calcium vanadium oxide (Ca2VO3) (P-3m1) by r2SCAN+U => average volume per atom 12.3 Å3/atom
Cs4AgCdSnSb (Cm), (110) facet by r2SCAN+rVV10 => surface formation energy 0.34 J m-2
niobium trifluoride (NbF3) (Pm-3m) by r2SCAN, from the Fermi surface => directionally averaged Drude plasma energy 2.71 eV
magnesium tantalum nitride (Mg2TaN2) (P6_3/mmc) by r2SCAN+rVV10 => average volume per atom 12.4 Å3/atom
boron nitride (BN) (P-6m2) by DFT-r2SCAN => ε∞ 3.72, lowest zone-centre optical mode frequency 41 1/cm, wavenumber of the highest vibrational mode at the Brillouin zone center with TO–LO splitting 1617 1/cm, average frequency ω_avg of the polar lattice vibrations 1255 1/cm [lab value: BN (F-43m): electronic permittivity = 4.46]
BaRe2O8 (P-3) by DFT-r2SCAN => heat of formation -2.19 eV per atom
potassium indium oxide (KInO2) (R-3m) by DFT-r2SCAN => average volume per atom 14.5 Å3/atom
CuB4As3S2 (I-4m2), temperature: 300 by DFT-r2SCAN => maximum directional lattice thermal conductivity at 300 K from the Boltzmann transport equation with r2SCAN 32.67 W/(m K), mean κ_lat at 300 K with no phonon–isotope scattering (r2SCAN phonon BTE) 26.32 W/(m K), proportion of heat-carrying phonon scattering due to four-phonon interactions in an r2SCAN BTE calculation at 300 K 8.4 %, thermal-conductivity-weighted median phonon mean free path at 300 K from r2SCAN BTE calculations 98.5 nm, r2SCAN-BTE κl ∥ a at 300 K 32.67 W/(m K), b-axis lattice thermal conductivity at 300 K from the Boltzmann transport equation with r2SCAN 32.67 W/(m K)
calcium lead selenide (CaPb4Se5) (P4/nmm) by r2SCAN+rVV10 => ρ_calc 7.39 g/cm³, energy relative to competing phases 9 meV/atom, E_coh 3.81 eV per atom
Cd4AsP3 (P21) by r2SCAN+rVV10 => average volume per atom 21.8 Å3/atom
hafnium tantalum carbide (HfTaC) (P3m1), (01-13) facet by DFT-r2SCAN => surface formation energy 2.50 J m-2
Mg2Ni4Cr3Mo3O24 (Amm2) by DFT-r2SCAN => modulus of rigidity (G) 49 GPa, Young's modulus E 121 GPa